{"compound": "niobium(V) fluoride", "space_group": "I4/m, No. 87", "lab value": "NbF5 (monoclinic, C2/m): density = 3.54 g/cm³ (single crystal)", "method": "PBE+D3(BJ)", "calculated density [g/cm3]": 3.431, "avg. NN distance r_NN [angstrom]": 1.901, "cell parameter a [angstrom]": 6.669, "c [angstrom]": 4.089, "avg. NN distance at the Nb site (6 neighbors) [angstrom]": 1.929}
{"compound": "PbGe3S4", "space_group": "Pm, No. 6", "method": "PBEsol", "remark": "doubtful: it includes the strain energy of another functional's geometry", "ΔE_f [eV atom⁻¹]": -0.35}
{"compound": "In3P2As", "space_group": "P3m1, No. 156", "system": "+1% biaxial strain in the (0001) plane", "method": "LDA", "energy difference ΔE with respect to the unstrained lattice [meV/atom]": 1.972, "average in-plane stress (tensile positive) [GPa]": 1.381}
{"compound": "Ta2WGe6", "space_group": "C222, No. 21", "method": "WC+SOC", "density of states within about 0.2 eV of the Fermi energy [states/eV per atom]": 0.313}
{"compound": "Au2SnS3", "space_group": "Imm2, No. 44", "method": "PET-MAD-S 1.6 (machine-learned potential)", "bulk modulus K [GPa]": 54}
{"compound": "Cr3Fe3Sn2", "space_group": "P-6m2, No. 187", "method": "PBE", "ΔE_f [eV atom⁻¹]": 0.19}
{"compound": "T-yttrium orthoniobate", "system": "at 5 GPa", "lab value": "YNbO4 (monoclinic fergusonite, C2/c) at ambient pressure: band gap = 4.55 eV (powder, UV-vis diffuse reflectance)", "method": "optB88-vdW", "calculated min. direct gap [eV]": 4.002}
{"compound": "In4Se3S", "space_group": "P3m1", "system": "P3m1 order with 0% unlike pairs", "method": "PBE+D3(BJ)", "ΔE_f [eV atom⁻¹]": -0.51}
{"compound": "ordered Ga2Se1.5Te1.5", "space_group": "C2/m, No. 12", "method": "PBE", "remark": "doubtful: it includes the strain energy of another functional's geometry", "ΔE_f [eV atom⁻¹]": -0.28}
{"compound": "CuSnO2", "system": "ultrathin sheet, +1.5% biaxial strain in its plane", "method": "PBEsol", "remark": "doubtful", "density of states within about 0.2 eV of the Fermi energy [states/eV per atom]": 0.328}
{"compound": "WNbAlC", "space_group": "P-3m1, No. 164", "method": "PET-OMat-S (machine-learned potential)", "remark": "without LO-TO splitting", "highest-frequency Γ mode without LO–TO splitting [cm-1]": 638}
{"compound": "Mo6PtAl", "space_group": "Pm-3, No. 200", "method": "PBEsol", "remark": "doubtful", "density of states within about 0.2 eV of the Fermi energy [states/eV per atom]": 0.603}
{"compound": "Hf2TiSe4Te2", "space_group": "P3m1, No. 156", "system": "+0.8% biaxial strain in the (0001) plane", "method": "rev-vdW-DF2", "remark": "doubtful", "density of states within about 0.2 eV of the Fermi energy [states/eV per atom]": 0.202}
{"compound": "Sc2LuAlO6", "space_group": "P-6m2, No. 187", "system": "+3% uniaxial strain along [0001]", "method": "PBEsol", "energy difference ΔE with respect to the unstrained lattice [meV/atom]": 6.355, "σ (uniaxial, tension positive) [GPa]": 5.989}
{"compound": "Co4SiGe3", "space_group": "R3", "system": "+1% biaxial strain in the (0001) plane", "method": "PBE", "mean atomic volume [Å³ per atom]": 12.2}
{"compound": "CdZn2O3", "space_group": "R3, No. 146", "system": "at 5 GPa", "method": "PBEsol", "mean atomic volume [Å³ per atom]": 12.7}
{"compound": "CdZn5O6", "space_group": "Cm, No. 8", "method": "AM05", "calculated min. direct gap [eV]": 0.460}
{"compound": "CsRbAgAsCl6", "space_group": "F-43m, No. 216", "method": "r2SCAN", "calculated min. direct gap [eV]": 2.576}
{"compound": "ScVGaAs", "space_group": "Pmn21, No. 31", "system": "at 12 GPa", "method": "PET-MAD-S 1.6 (machine-learned potential)", "mean atomic volume [Å³ per atom]": 15.0}
{"compound": "CoNiSi4", "space_group": "R-3m, No. 166", "system": "-0.75% uniaxial strain along [11-20]", "method": "MACE-MPA-0 (machine-learned potential)", "mean atomic volume [Å³ per atom]": 13.1}
{"compound": "rock-salt hafnium(III) nitride", "space_group": "Fm-3m, No. 225", "method": "PBE", "density of states within about 0.2 eV of the Fermi energy [states/eV per atom]": 0.312, "average Fermi velocity [10⁵ m/s]": 10.64}
{"compound": "LaTiTaO6", "space_group": "Pna21, No. 33", "method": "PBE", "remark": "doubtful", "CBM effective mass [m0]": 2.32}
{"compound": "Cd4HgS5", "space_group": "I-4", "method": "MACE-MPA-0 (machine-learned potential)", "remark": "without LO-TO splitting", "highest-frequency Γ mode without LO–TO splitting [cm-1]": 261}
{"compound": "Bi2O2Se", "space_group": "I4/mmm", "method": "PBEsol", "calculated E_gap [eV]": 0.43}